Calculated properties

We ran HSE06@PBE on TaSbO5 (I4mm) (at 6 GPa) and found that its computed Eg^dir is 3.902 eV.
We ran GW (G0W0@PBE) on h-BN (P63/mmc) (at 3 GPa) and found that its computed Eg^dir is 4.795 eV. Experiment gives BN (hexagonal layered, P63/mmc) a smallest direct gap of 6.36 eV (film, 300 K, photocurrent excitation spectroscopy).
We ran r2SCAN+rVV10 on TiWSe5 (Pmn21) (under 2.5 GPa pressure) and found that its computed Eg^dir is 0.729 eV.
We ran HSE06@PBE on InP and found that its computed Eg^dir is 1.104 eV. When it is measured, the band gap is 1.35 eV (sphalerite, at Γ).
We ran HSE06@PBE on In2GaAl3P6 (P-4m2) and found that its computed Eg^dir is 2.338 eV.
When MgZnSnGeO6 (R3) (under 4 GPa pressure) is calculated with HSE06@PBE, the computed Eg^dir is 4.532 eV.
When orthorhombic InS is calculated with DFT (PBE), the computed Eg^dir is 1.587 eV. Experiment gives it a smallest direct gap of 2.58 eV (orthorhombic, single crystal, 10 K, optical absorption).
When ordered Mg0.5Zn0.5Se (P-4m2) is calculated with HSE06@PBE, the computed Eg^dir is 2.648 eV.
When LiZnPS4 (I-4) (under 2 GPa pressure) is calculated with HSE06@PBE, the computed Eg^dir is 4.130 eV.
We ran PBE+D3 on Na2BaMgP2O8 (P-3) (ε_biax = -1.5% in the (0001) plane) and found that its computed Eg^dir is 5.388 eV.
When Pb2Nb2O7 (Fd-3m) is calculated with DFT (PBEsol), the computed Eg^dir is 1.163 eV.
We ran rVV10 on alpha-cristobalite SiO2 (P41212) and found that its computed Eg^dir is 5.245 eV. As measured, SiO2 (P42/mnm) has an optical gap of 8.75 eV (single crystal, 290 K, optical absorption threshold).
We ran GW (G0W0@PBE) on Si2N2O (Cmc21) and found that its computed Eg^dir is 6.952 eV.
We ran DFT (PBE) on a 2D slab of TiPtS3Se and found that its computed Eg^dir is 1.086 eV.
We ran r2SCAN+D3(BJ) on Sn5S3Se7 (P3m1) (+3% biaxial strain in the (0001) plane, other dimensions held) and found that its computed Eg^dir is 1.108 eV.
When cubic SrTiO3 (Pm-3m) (ε_biax = +1% in the (001) plane) is calculated with GW (G0W0@LDA), the computed Eg^dir is 3.694 eV. Experiment gives unstrained SrTiO3 (perovskite, Pm-3m) a smallest direct gap of 3.75 eV (ellipsometry).
We ran DFT (PBEsol) on Sr3Hf2TiO9 (P-3m1) and found that its computed Eg^dir is 2.910 eV.
We ran DFT (r2SCAN) on ordered CdSe0.75Te0.25 (P3m1) (uniaxial [0001] strain of -1.5%) and found that its computed Eg^dir is 0.634 eV.
When La2NiZnO6 (R-3) (+1.5% uniaxial strain along [0001]) is calculated with hybrid DFT (HSE06), the computed Eg^dir is 2.596 eV.
We ran DFT (PBEsol) on Ba2TiSnO6 (Fm-3m) and found that its computed Eg^dir is 2.958 eV.
When a 2D slab of ScBiSe2Te is calculated with DFT (LDA), the computed Eg^dir is 0.811 eV.
When Na2H2OSe (Pm) is calculated with vdW-DF-C09, the computed Eg^dir is 2.597 eV.
When ZnO (P42/mnm) is calculated with r2SCAN+D3(BJ), the computed Eg^dir is 1.181 eV. In experiments on ZnO (wurtzite, P63mc), the band gap is 3.35 eV (300 K, direct).
When CdS (P63mc) is calculated with DFT (r2SCAN), the computed Eg^dir is 1.552 eV. In the lab, CdS (sphalerite, F-43m) shows a band gap of 2.42 eV (298 K).
When beta-Lu2Si2O7 (ε_biax = +3% in the (001) plane) is calculated with HSE06@PBE, the computed Eg^dir is 6.279 eV. In experiments on unstrained Lu2Si2O7 (C2/m), the optical gap is 7.15 eV (10 K, exciton peak in synchrotron VUV luminescence excitation).
When ZrTiS2Se2 (P3m1) is calculated with hybrid DFT (HSE06) (remark: doubtful: the step to a band edge, which was taken from another method's bands, may not hold here), the computed Eg^dir is 0.837 eV.
When CaAl2HfO6 (R32) is calculated with DFT (PBE), the computed Eg^dir is 3.952 eV.
When a sheet of TiSeTe (on the lattice of HfSeTe) is calculated with revPBE (remark: doubtful: the gap is so narrow that the bands may be crossed or inverted), the computed Eg^dir is 0.298 eV.
When NaLaHfSnO6 (I-4) (uniaxial [110] strain of -1.6%) is calculated with DFT (PBEsol), the computed Eg^dir is 4.056 eV.
When Li7NbO6 (R3) is calculated with DFT (PBE), the computed Eg^dir is 4.063 eV.
We ran HSE06@PBE on Cd4SnSiO8 (I-4) (uniaxial [001] strain of +1.5%) and found that its computed Eg^dir is 2.481 eV.
We ran DFT (r2SCAN) on CsAuSe (Cmcm) (ε_biax = +0.75% in the (001) plane) and found that its computed Eg^dir is 2.282 eV.